DFT results

Formula, Symmetry, System, Method, Remark, Result, experiment
RhScMg, P-62m, -, HSE06, -, density of states within about 0.2 eV of the Fermi level 0.468 states/eV per atom, -
HRhS2, Pmn21, -, BEEF-vdW, -, formation energy -0.34 eV per atom, -
AlSe (aluminium monoselenide), R-3m, -, rev-vdW-DF2, -, formation energy -0.76 eV per atom, -
SiSH2, Cm, -, r²SCANh, -, calculated band gap 2.83 eV, -
rutile germanium oxide, -, "under biaxial strain of -2.25% in the (110) plane, other dimensions fixed", PBEsol, -, lowest optical phonon at the zone centre (negative if imaginary) 117.1 cm⁻¹; mean electronic relative permittivity 4.223; long-wavelength refractive index (mean over directions) 2.055, "unstrained GeO2 (P42/mnm): electronic permittivity = 4.1 (in the basal plane); unstrained GeO2 (crystalline, 6-coordinated Ge, P42/mnm): refractive index = 2.016 (at 589 nm, mean over crystal directions if anisotropic)"
PbSn4, I4/m, -, r2SCAN, doubtful, density of states within about 0.4 eV of the Fermi level 0.442 states/eV per atom, -
Mn3Pt, Pm-3m, "+3% biaxial strain in the (110) plane, other dimensions held", PBEsol+SOC, doubtful, magnetic moment 0.53 μB per atom, -
VTlK2Se4, I-42m, -, HSE06, -, volume 31.3 Å³ per atom, -
ordered Sn0.5Ge0.5Se2, C2/m, "under biaxial strain of +1.5% in the (100) plane, other dimensions fixed", optB88-vdW, -, "energy relative to the unstrained cell 4.421 meV/atom; mean in-plane stress, positive in tension 1.773 GPa", -
PtN2O2, R-3m, -, LDA, doubtful, hole mass (harmonic mean over directions) 4.217 m_e, -
Ir2Zr2Ca, I4/mmm, "biaxial ε_∥ = +1.5%, (001) plane", PBEsol, -, lowest optical phonon at the zone centre (negative if imaginary) 97.56 cm⁻¹, -
Al5InP6, C222, -, GFN1-xTB (tight binding), -, shear modulus (Hill average) 33.16 GPa; Young's modulus (Hill average) 85.88 GPa; Poisson's ratio (Hill average) 0.295; Vickers hardness (empirical estimate) 5.007 GPa; longitudinal speed of sound in a polycrystal 6.497 km/s; transverse speed of sound in a polycrystal 3.503 km/s, -